compound & symmetry & case & expt. & functional & result \\
\hline
NaTiS2 (sodium titanium disulfide) & R-3m & - & volume 17.87 Å³/atom (diffraction) & DFT-PBEsol & V/N 17.5 A^3/atom \\
In2GaN3 & P-3m1 & - & - & DFT-PBEsol & lowest optical-branch frequency at the BZ center (negative for an imaginary mode) 106.7 cm⁻¹ \\
ordered HgSe0.25S0.75 & P-43m & - & - & mBJ & calculated band gap 0.49 eV \\
NaTl-type lithium aluminide & - & +1% axial strain in the [110] direction & - & PET-OMat-S (machine-learned potential) & energy relative to the unstrained structure 0.398 meV per atom; stress along the uniaxial loading direction (positive for tension) 0.794 GPa \\
antifluorite dilithium selenide & - & at 3 GPa & - & DFT-PBEsol & elastic modulus C44 32.79 GPa; ν (Hill average) 0.237; vL (polycrystal) 5.230 km/s; transverse sound velocity vt of the polycrystalline aggregate 3.070 km/s; Debye characteristic temperature from elastic data 400.3 K \\
WSe2 (tungsten(IV) selenide) & R3m & using the WS2 cell parameters & unstrained WSe2 (2H, P63/mmc): smallest direct gap 1.71 eV (77 K, A exciton transition energy, exciton binding not added) & vdW-DF2 & calculated Eg (direct) 1.766 eV \\
rock-salt CaS & Fm-3m & - & - & DFT-PBEsol & G_VRH 41.85 GPa; Young's modulus E in the Hill approximation 102.4 GPa; elastic modulus C11 138.7 GPa; elastic modulus C12 23.01 GPa; elastic modulus C44 33.63 GPa; ν (Hill average) 0.223 \\
NiAs-type SnCu & P63/mmc & +2.4% biaxial strain in the (0001) plane, other dimensions held & - & DFT-PBEsol & ab-plane ρ × λ 8.566 10⁻¹⁶ Ω m²; ρ0 × λ (∥ c) 10.36 10⁻¹⁶ Ω m²; energy relative to the unstrained structure 13.81 meV per atom; average in-plane normal stress (+ tensile, − compressive) 4.773 GPa \\